Simulation summary

r2SCAN+D3(BJ) gives HfTaTe [P4/nmm] (remark: doubtful) a D(E) averaged from about 0.4 eV below to about 0.4 eV above EF of 0.575 states/eV per atom. DFT (LDA) predicts that tetragonal CaMg4Pd2 (001) [P42/mnm, tetragonal] (slab thickness = 11.0 Å) (remark: doubtful: it includes the strain energy of another functional's geometry) has a surface energy per unit area of 1.0 J m⁻². DFT (r2SCAN) predicts that high-pressure uranium(VI) oxide (100) (slab thickness = 7.8 Å) has an E_vac − E_CBM of 5.7 eV. DFT (r2SCAN) predicts that Ta2CrS5Se [Cm] (remark: doubtful: it includes the strain energy of another functional's geometry) has a heat of formation of -1.0 eV/atom. hybrid DFT (HSE06) predicts that tetragonal Ge2MoSi4W2 (110) [I4mm, tetragonal] (slab thickness = 6.9 Å) (remark: doubtful: it includes the strain energy of another functional's geometry) has a surface energy per unit area of 2.4 J m⁻². r2SCAN+D3(BJ) predicts that triclinic CIn2O7Ta2 [P1, triclinic] (middle pair) has a calculated maximum gap around the Fermi energy of 0.755 eV and a calculated E_LUMO − E_HOMO of 0.755 eV. DFT (LDA) gives monoclinic O12ScY7 [Pm, monoclinic] (remark: doubtful: it includes the strain energy of another functional's geometry) a heat of formation of -3.8 eV/atom. DFT-PBEsol gives the neutral O self-interstitial in orthorhombic COZr4 [Pnc2, orthorhombic] (24-atom cell, chemical potentials of the pure elements) an energy of formation of -5.4 eV. r2SCAN+D3(BJ) gives S-site Sb (site 3 of 3) in orthorhombic MoS3SeW [Pmc21, orthorhombic] (1/12 substitution) a lattice constant a of 3.216 Å, a unit-cell parameter b of 5.562 Å, a c of 12.86 Å, a ⟨dNN⟩ (dopant site, 3-fold coordination) of 2.758 Å and a relative change in volume per atom of 3.119 %. DFT-PBEsol gives hexagonal hafnium disilicide [P6222, hexagonal] a heat of formation of -0.6 eV/atom. hybrid DFT (HSE06) gives the (001) surface of InGa2AlO6 [C2/c] (5.2 Å film) a surface energy per unit area of 1.1 J m⁻². r2SCAN+SOC predicts that monoclinic Sc6SeTe2 (010) [C2/m, monoclinic] (slab thickness = 7.6 Å) has a work function φ of 3.1 eV. r2SCAN+rVV10 gives trirutile Cr2O6Te (001) (slab thickness = 18.3 Å) a net spin moment of 0.6 μB/atom. hybrid DFT (HSE06) gives the (110) surface of MgIrZn [I4mm] (13.3 Å film) a D(E) averaged from about 0.2 eV below to about 0.2 eV above EF of 0.282 states/eV per atom. DFT (r2SCAN) gives monoclinic Ga2STe2 [Cm, monoclinic] a mean atomic volume of 29 Å3/atom. DFT-PBEsol predicts that a neutral Al vacancy in La5GaAl2 [I4/mcm] (32-atom cell, from the pure elements) has an energy of formation of 1.4 eV. WC predicts that orthorhombic zinc diphosphide (100) [Pna21, orthorhombic] (slab thickness = 18.4 Å) has a calculated energy gap of 1.4 eV. Experimentally, ZnP2 (P43212) has a band gap of 2.22 eV (roughly, an indirect gap, at 4.2 K, by optical absorption, on a single crystal). DFT (r2SCAN) predicts that tetragonal Al2PdZr2 (100) [P4/mbm, tetragonal] (slab thickness = 9.7 Å) has an average nearest-neighbor distance of 2.621 Å, a slab thickness d between the centres of the outermost atoms of 8.492 Å and a shortest interatomic distance of 2.452 Å. WC predicts that tetragonal F3Li2Rb (100) [I4/mmm, tetragonal] (slab thickness = 7.7 Å) has a surface energy per unit area of 0.5 J m⁻². hybrid DFT (HSE06) gives Sn-site Na in zeta′-Au5Sn (1/4 substitution) (remark: doubtful) a substitution energy of -0.2 eV. PET-OMat-S (machine-learned potential) predicts that monoclinic S2Sn2Te4Ti [C2/m, monoclinic] (remark: doubtful: it includes the strain energy of another functional's geometry) has a heat of formation of -0.3 eV/atom. AM05 gives monoclinic AsCsZn [C2/m, monoclinic] a calculated maximum gap around the Fermi energy of 1.096 eV and a calculated E_LUMO − E_HOMO of 1.096 eV. SevenNet-l3i5 (machine-learned potential) gives Y4In5Se3 [C2/m] an elastic-constant Debye temperature TD of 182.6 K. DFT-PBEsol predicts that monoclinic Cu6NiPt (010) [C2/m, monoclinic] (slab thickness = 5.5 Å) (remark: doubtful) has a D(E) averaged from about 0.2 eV below to about 0.2 eV above EF of 0.622 states/eV per atom.